Simulation summary

| crystal | space group | system | lab value | theory | remark | result |
|---|---|---|---|---|---|---|
| MoTi4HfSi4 | P4/m, no. 83 | +2.4% uniaxial deformation along [110] | - | MACE-MPA-0 (machine-learned potential) | - | elastic strain energy 6.182 meV atom⁻¹; uniaxial stress σ (positive in tension) 5.296 GPa |
| Sr6CSeCl6 | P4/mmm, no. 123 | - | - | WC | - | lowest zone-center optical phonon frequency (negative if imaginary) -48.51 1/cm |
| Li2CdSiTe4 | I-42m, no. 121 | - | - | DFT-PBEsol | doubtful | directional harmonic mean hole mass ⟨1/mh*⟩⁻¹ 0.933 mₑ |
| Ni2FeMn | Pmmm, no. 47 | - | - | DFT (LDA) | not the ground state | magnetic moment 1.16 μ_B/atom |
| Nb3B4 | Immm, no. 71 | +1% isotropic strain within the (100) plane | unstrained Nb3B4 (Immm): volume 10.97 Å³/atom (diffraction) | DFT (LDA) | - | average volume per atom 10.3 Å3/atom |
| Zr2BiNaO6 | C2/m, no. 12 | - | - | DFT (r2SCAN) | - | theoretical minimum direct energy gap 3.623 eV |
| HfZnCdSe4 | I-4, no. 82 | - | - | DFT-PBEsol | - | theoretical E_gap 1.80 eV |
| calcium cyanamide | I-42d, no. 122 | - | - | HSE06@PBE | - | theoretical E_gap 4.80 eV |
| KMoOsO6 | P-31c | - | - | CHGNet 0.3.0 (machine-learned potential) | - | max. Γ phonon freq. (computed cell) 580.2 1/cm; relative energy E_rel (reference: P312 ordering) -0.044 meV atom⁻¹ |
| Mn6HgSe7 | I-4m2, no. 119 | - | - | LAK | - | magnetic moment 2.14 μ_B/atom |
| Cu2Nb5 | I4/mmm, no. 139 | - | - | PET-OMat-S (machine-learned potential) | - | second-order elastic constant C44 11.21 GPa; Voigt-Reuss-Hill Poisson ratio ν_VRH 0.429; polycrystalline P-wave velocity 4.774 km s⁻¹; speed of sound (shear waves, polycrystal) 1.678 km s⁻¹; Debye temperature from elastic constants 222.2 K |
| CrWSi4C6 | P3m1, no. 156 | +1.6% isotropic strain within the (0001) plane | - | DFT-PBEsol | - | lattice parameter a 3.140 angstrom; c-axis lattice parameter 15.69 angstrom; volumetric mass density 5.210 g cm⁻³; nearest-neighbor distance averaged over all atoms 1.919 angstrom; shortest Si–neighbor distance in the first coordination shell 1.895 angstrom; maximum first-shell Si–neighbour separation r_max 1.940 angstrom |
| GaInLi2Te4 | I-42m, no. 121 | - | - | DFT-PBEsol | - | average volume per atom 30.6 Å3/atom |
| MnCo3Pt2Ni2 | P-4m2 | at 16 GPa | - | r2SCAN+rVV10 | - | magnetic moment 1.41 μ_B/atom |
| FeMn | Pm-3m | - | - | PBEsol+SOC | doubtful: the result may owe much to the strain of another method's geometry | largest atomic spin magnetic moment 1.798 μ_B |
| AlGa4InN6 | P3, no. 143 | - | - | DFT-PBEsol | - | effective mass of electrons 0.17 mₑ |
| CdHg3S2Se2 | Cmm2, no. 35 | - | - | PET-MAD-S 1.6 (machine-learned potential) | - | G_VRH 13.41 GPa; isotropic Young's modulus in the Voigt–Reuss–Hill (VRH) scheme 36.97 GPa; Voigt-Reuss-Hill Poisson ratio ν_VRH 0.378; polycrystalline P-wave velocity 3.123 km s⁻¹; speed of sound (shear waves, polycrystal) 1.383 km s⁻¹; Debye temperature from elastic constants 153.6 K |
| Hg2SSe | P3m1 | - | - | r2SCANh | - | theoretical minimum direct energy gap 0.196 eV |
| zirconia | Pnma, no. 62 | under 1.5 GPa pressure | ZrO2 (phase not stated) at ambient pressure: band gap 5.8 eV | HSE06@PBE | - | theoretical E_gap 6.23 eV |
| Al5Cu6Ti | Cmmm, no. 65 | - | - | DFT-PBEsol | - | formation energy per atom -0.21 eV atom⁻¹ |
| AuCaSb | P63mc, no. 186 | +1.6% isotropic strain within the (10-10) plane | - | hybrid DFT (HSE06) | - | theoretical E_gap 0.00 eV |
| PbSi2Ge3 | F222, no. 22 | - | - | MVS | - | theoretical E_gap 0.42 eV |
| brookite titanium dioxide | - | - | band gap 3.2 eV (brookite, approximate) | hybrid DFT (HSE06) | - | theoretical E_gap 3.79 eV |
| C10H8N2S2 | P21/c, no. 14 | under 6 GPa pressure | C10H8N2S2 (P21/c) at ambient pressure: volume 10.94 Å³/atom (153 K, diffraction) | r2SCAN+D3(BJ) | - | average volume per atom 8.4 Å3/atom |